Within r2SCAN+D3(BJ), AlSCl (P3m1) (+1% uniaxial strain along [1-100]) is found to have a volume of 23.3 Å^3/atom.
Within PET-OMAD-S (machine-learned potential), cadmium diarsenide (I4122) (+0.8% uniaxial strain along [001]) is found to have a volume of 24.8 Å^3/atom.
Rb3TlCl4 (I4/mmm) (+1.5% biaxial strain in the (100) plane) was studied in r²SCAN, where its volume equals 36.3 Å^3/atom.
Within GGA-PBEsol, Mg2Pt2Ga (C2/m) is found to have a volume of 17.2 Å^3/atom.
Within HISS+SOC, VPd2Au (P4/mmm) (+0.75% uniaxial strain along [100]) is found to have a volume of 15.1 Å^3/atom.
In4NSb3 (P3m1) was studied in DFT-LDA, where its volume equals 28.6 Å^3/atom.
KMg4Sb3 (P4/mmm) was studied in GGA-PBEsol, where its volume equals 30.0 Å^3/atom.
TiMoSi4C6 (Pmm2) was studied in r²SCAN, where its volume equals 11.2 Å^3/atom.
LaAlH6 (Fm-3m) was studied in PET-MAD-S 1.6 (machine-learned potential), where its volume equals 15.4 Å^3/atom.
Within r²SCAN, Hf2CrMn2Fe (C2/m) (remark: doubtful) is found to have a volume of 15.2 Å^3/atom.
La2GaSi2 (P4/mbm) was studied in HISS, where its volume equals 24.1 Å^3/atom.
Within BEEF-vdW, TaNb3Ni2 (Amm2) (-1.6% biaxial strain in the (100) plane) is found to have a volume of 15.6 Å^3/atom.
Nb2PtPd3 (Pmm2) was studied in GGA-PBEsol, where its volume equals 15.3 Å^3/atom.
Within GGA-PBEsol, PbSn2ZnSe2S2 (Cm) is found to have a volume of 25.6 Å^3/atom.
Within GGA-PBEsol, Fr5HCl4 (I4/m) is found to have a volume of 41.8 Å^3/atom.
Experimentally, HfSiO4 (I41/amd) has a volume of 10.73 Å³/atom (diffraction). Within r2SCAN+SOC, zircon-type hafnium orthosilicate is found to have a volume of 10.8 Å^3/atom.
InGa3As4 (P3m1) was studied in GFN1-xTB (tight binding), where its volume equals 24.3 Å^3/atom.
Within HSE, RbCrF6 (R-3) (-1.2% biaxial strain in the (0001) plane) is found to have a volume of 16.2 Å^3/atom.
TaMo8 (I4/mmm) was studied in r²SCAN, where its volume equals 15.9 Å^3/atom.
Ta3AsP2 (P-6m2) was studied in r2SCAN+SOC, where its volume equals 16.3 Å^3/atom.
Ga3AlN3Sb (P3m1) was studied in GGA-PBEsol, where its volume equals 14.8 Å^3/atom.
Sc2AuGa3 (P3m1) was studied in r2SCAN+SOC, where its volume equals 18.2 Å^3/atom.
Within SCAN, Ba2ScSbO6 (Fm-3m) (+2.25% biaxial strain in the (001) plane) is found to have a volume of 14.3 Å^3/atom.
Experimentally, unstrained NbRu2Al (Fm-3m) has a volume of 14.43 Å³/atom (diffraction). Within r²SCAN, L21 NbRu2Al (+0.5% uniaxial strain along [111]) is found to have a volume of 14.6 Å^3/atom.
Within BEEF-vdW, Zn3PCl3 (Pm) is found to have a volume of 25.4 Å^3/atom.
Within HSE, ZrTa7 (P4/mmm) is found to have a volume of 18.7 Å^3/atom.
Within SCAN+rVV10, NbPdGe (P-6m2) is found to have a volume of 15.5 Å^3/atom.
CaMgAgY (F-43m) (+1.2% uniaxial strain along [110]) was studied in HSE, where its volume equals 27.0 Å^3/atom.
Within HISS, Pb2MgSnSe4 (P2/m) (+2.25% uniaxial strain along [010]) is found to have a volume of 26.8 Å^3/atom.
Within rVV10, In2ZrCl6 (P-3m1) is found to have a volume of 27.3 Å^3/atom.
Within GGA-PBEsol, Sr2AgAl (C2) is found to have a volume of 31.5 Å^3/atom.
Ti2Sn3S10 (P-3m1) was studied in DFT-LDA, where its volume equals 20.0 Å^3/atom.